Calculated properties

1. NaCl-type CdSe, Br-on-Se substitution, 1-in-16 replacement: r2SCAN lattice constant a 5.703 Å, mean distance from the doped site to its 6 nearest neighbours 2.965 Å, change in volume per atom 0.951 %
2. CsCl-type MnPd, In-on-Pd substitution, 1-in-16 replacement: r2SCAN (remark: not the ground state) lattice constant a 3.125 Å, mean distance from the doped site to its 8 nearest neighbours 2.778 Å, change in volume per atom 1.296 %
3. ordered LaP0.25As0.75 (#65): r2SCAN lattice constant a 8.718 Å, lattice constant b 12.33 Å, lattice constant c 4.358 Å, density 5.754 g/cm³, mean distance to the nearest neighbour 3.071 Å, mean distance from As to its 6 nearest neighbours 3.089 Å
4. Au8Zn2Sn (#12): PBEsol lattice constant a 14.67 Å, lattice constant b 4.000 Å, lattice constant c 6.655 Å, density 16.19 g/cm³, mean distance to the nearest neighbour 2.713 Å, β of the conventional cell 106.5 °
5. Rb2CoI4 (P21/m): r2SCAN lattice constant a 7.755 Å, lattice constant b 8.163 Å, lattice constant c 10.37 Å
6. SrV3O7 (Pmmn), Fe substituting for V (10-fold site), 16.7% Fe: HSE06 lattice constant a 5.283 Å, lattice constant b 10.35 Å, lattice constant c 5.661 Å, mean distance from the doped site to its nearest neighbour 1.708 Å, change in volume per atom 0.603 %
7. Fe2AlGe (#225), Cr-on-Fe substitution, 1-in-16 replacement: PBEsol lattice constant a 5.673 Å, mean distance from the doped site to its 8 nearest neighbours 2.514 Å, change in volume per atom 0.975 %
8. Nb3Ni2 (I4/mmm): r2SCAN lattice constant a 3.204 Å, lattice constant c 14.70 Å
9. CoPdNi5 (#160): PBEsol lattice constant a 2.516 Å, lattice constant c 42.61 Å, density 9.788 g/cm³, mean distance to the nearest neighbour 2.450 Å, shortest distance between two atoms 2.433 Å
10. In3PAs2 (#6), Ge-on-P substitution (site 1 of 2), 1-in-4 replacement: r2SCAN lattice constant a 7.376 Å, lattice constant b 4.292 Å, lattice constant c 10.54 Å, mean distance from the doped site to its 4 nearest neighbours 2.610 Å, change in volume per atom 1.002 %
11. Cd3Zn2Se3Te2 (P1): r2SCAN lattice constant a 4.314 Å, lattice constant b 6.098 Å, lattice constant c 11.48 Å
12. TiHf2TaSe8 (P2/m), Sb substituting for Se (site 2 of 4), 1 in 16: r2SCAN+D3(BJ) lattice constant a 6.314 Å, lattice constant b 3.638 Å, lattice constant c 12.44 Å, mean distance from the doped site to its 3 nearest neighbours 2.809 Å, change in volume per atom 0.880 %
13. Fe2PtAu, (110)-oriented slab, ~8 Å thick: PBEsol lattice constant a 3.833 Å, lattice constant b 7.570 Å, mean distance to the nearest neighbour 2.620 Å, height between the outermost atoms 6.015 Å
14. PbSnS2 (#12): r2SCAN lattice constant a 7.221 Å, lattice constant b 4.170 Å, lattice constant c 7.223 Å, density 6.317 g/cm³, mean distance to the nearest neighbour 2.932 Å, β of the conventional cell 109.5 ° [experimental value: PbSnS2 (teallite, Pnma): density 6.36 g/cm³ (measured specific gravity)]
15. Y3RhSi3 (P-1), Bi substituting for Si (next to 1 Rh, 1 Si and 7 Y), 1 in 12: r2SCAN lattice constant a 4.247 Å, lattice constant b 5.737 Å, lattice constant c 13.02 Å, mean distance from the doped site to its 9 nearest neighbours 3.051 Å, change in volume per atom 2.496 %
16. Ag3Ga2AlSe6 (#82), Tl-on-Ga substitution (site 2 of 3), 1-in-4 replacement: r2SCAN lattice constant a 6.034 Å, lattice constant c 33.62 Å, mean distance from the doped site to its 4 nearest neighbours 2.679 Å, change in volume per atom 2.876 %
17. cubic HfV2O7 (#205), Zr-on-Hf substitution, 1-in-4 replacement: r2SCAN lattice constant a 8.883 Å, mean distance from the doped site to its 6 nearest neighbours 2.081 Å, change in volume per atom 0.343 %
18. C15 LaRh2, Co-on-Rh substitution, 1-in-16 replacement: r2SCAN lattice constant a 7.628 Å, mean distance from the doped site to its 6 nearest neighbours 2.614 Å, change in volume per atom -0.941 %
19. Pd2ZrSi2 (#139): r2SCAN lattice constant a 3.934 Å, lattice constant c 10.21 Å, density 7.573 g/cm³, mean distance to the nearest neighbour 2.481 Å, mean distance from Pd to its 4 nearest neighbours 2.422 Å
20. ordered In0.25Ga0.75As0.75Sb0.25 (#6), Te-on-As substitution (next to 3 Ga and 1 In), 1-in-12 replacement: r2SCAN lattice constant a 6.854 Å, lattice constant b 4.192 Å, lattice constant c 7.310 Å, mean distance from the doped site to its 4 nearest neighbours 2.810 Å, change in volume per atom 2.110 %
21. BaAgBiTe3 (P21/m), Se substituting for Te (6-fold site), 8.33% Se: HSE06 lattice constant a 9.397 Å, lattice constant b 4.543 Å, lattice constant c 9.975 Å, mean distance from the doped site to its 6 nearest neighbours 3.015 Å, change in volume per atom -1.006 %
22. RbSb (#14): r2SCAN lattice constant a 7.455 Å, lattice constant b 7.213 Å, lattice constant c 13.96 Å, density 4.020 g/cm³, mean distance to the nearest neighbour 3.280 Å, β of the conventional cell 114.1 ° [experimental value: a = 7.357, b = 7.134, c = 13.793 Å (293 K, X-ray diffraction, on the paper's own axes); RbSb (P212121): density 4.08 g/cm³ (X-ray)]
23. TiCuAl5 (R3m): r2SCAN lattice constant a 2.800 Å, lattice constant c 47.77 Å
24. NiGe (#129): r2SCAN lattice constant a 3.302 Å, lattice constant c 4.761 Å, density 8.401 g/cm³, mean distance to the nearest neighbour 2.338 Å, shortest distance between two atoms 2.338 Å
25. ScAgZn2 (#225), La-on-Sc substitution, 1-in-8 replacement: r2SCAN lattice constant a 6.472 Å, mean distance from the doped site to its 8 nearest neighbours 2.937 Å, change in volume per atom 3.484 %
26. TiTaMn, (110) film, about 11 Å thick: PBEsol lattice constant a 4.275 Å, lattice constant b 9.511 Å, mean distance to the nearest neighbour 2.496 Å, height between the outermost atoms 8.470 Å
27. scheelite GdVO4: PBEsol lattice constant a 5.046 Å, lattice constant c 11.29 Å
28. CuZn2AlTe4 (#121): HSE06 lattice constant a 6.108 Å, lattice constant c 12.15 Å
29. cubic Ti2C, Ge-on-Ti substitution, 1-in-32 replacement: r2SCAN lattice constant a 8.605 Å, mean distance from the doped site to its 3 nearest neighbours 2.168 Å, change in volume per atom -0.514 %
30. RbKFe2Se4 (C2), Ni substituting for Fe (site 2 of 2), 1 in 8: HSE06 lattice constant a 7.560 Å, lattice constant b 12.07 Å, lattice constant c 5.806 Å, mean distance from the doped site to its 4 nearest neighbours 2.334 Å, change in volume per atom -0.613 %
31. TaCo6Si6 (#191): r2SCAN lattice constant a 4.820 Å, lattice constant c 7.419 Å, density 7.821 g/cm³, mean distance to the nearest neighbour 2.343 Å, shortest distance between two atoms 2.316 Å
32. HfO2 (Pmn21): HSE06 lattice constant a 3.404 Å, lattice constant b 5.124 Å, density 10.64 g/cm³, shortest distance between two atoms 2.055 Å [experimental value: HfO2 (tetragonal, P42/nmc): density 10 g/cm³ (high-temperature form)]